Computed values

| Crystal | Space group | System | Theory | Remark | Result | experiment |
|---|---|---|---|---|---|---|
| Pb₄SiGe₃ | P3m1 | - | r²SCAN+D3(BJ) | - | formation energy 0.31 eV/atom | - |
| fcc copper | - | -2% uniaxial deformation along [001] | GGA-PBEsol | - | resistivity from phonons at 300 K (in the basal plane) 1.638 μΩ cm; resistivity from phonons at 300 K (along c) 1.654 μΩ cm; electron-phonon coupling constant λ 0.119; electrons' mean free path at 300 K 41.10 nm | unstrained Cu (Fm-3m): resistivity = 1.678 μΩ cm (polycrystal, 293 K, handbook value), electron–phonon coupling constant = 0.13 (average over Fermi surface); unstrained Cu (fcc, Fm-3m): resistivity = 1.67 μΩ cm (293 K) |
| ZrHfS₂Te₂ | Cm | - | rVV10 | - | volume 27.5 Å³/atom | - |
| Cu₂Au₂ZrScMg₂ | P-4m2 | - | HSE | - | density of states within about 0.2 eV of the Fermi level 0.514 states/eV per atom | - |
| hafnium triselenide | P2₁/m | +2.25% shear, axes [100] and [010] | HSE06+D3(BJ) | - | calculated smallest direct gap 1.024 eV; energy relative to the unstrained cell 1.205 meV/atom; shear stress 0.753 GPa | - |
| In₃ZnCa₂ | Cm | - | SevenNet-0 (machine-learned potential) | - | shear modulus (Hill average) 9.32 GPa; Young's modulus (Hill average) 25.84 GPa; Poisson's ratio (Hill average) 0.387; longitudinal speed of sound in a polycrystal 3.096 km/s; transverse speed of sound in a polycrystal 1.331 km/s; elastic Debye temperature 151.5 K | - |
| sulvanite-type copper vanadium telluride | P-43m | - | DD-RSH-CAM | doubtful: the step to a band edge, which was taken from another method's bands, may not hold here | calculated band gap 1.32 eV | - |
| HgCdZn₂Se₄ | I-42m | - | PET-OMat-S (machine-learned potential) | - | bulk modulus 49 GPa | - |
| Au₄RbCs₅I₂ | C2/m | - | MACE-MPA-0 (machine-learned potential) | - | volume 51.4 Å³/atom | - |
| Nb₂PdS₄Se₂ | C2/m | +1% uniaxial deformation along [010] | rVV10 | without LO-TO splitting | highest zone-center phonon 355 cm-1 | - |
| GaAl3Sb3As | Pm | - | LDA | - | longitudinal speed of sound in a polycrystal 4.764 km/s; transverse speed of sound in a polycrystal 2.680 km/s; elastic Debye temperature 297.0 K | - |
| YVO4 | I41/amd | +4.5% shear strain between [001] and [100] | HISS+SOC | - | calculated band gap 5.37 eV | unstrained YVO4 (I41/amd): band gap = 3.5 eV (host of activated phosphor) |
| Hg₃Cd₂Te₅ | R3m | -3% (0001) biaxial strain | optB88-vdW | - | volume 35.8 Å³/atom | - |
| Ni₅Re | Cmmm | - | LDA | - | calculated band gap 0.00 eV | - |
| Pb₃S₄ | Pbam | - | HSE | - | calculated band gap 0.48 eV | - |
| CdGePAs | R3m | - | r²SCAN | - | volume 24.5 Å³/atom | - |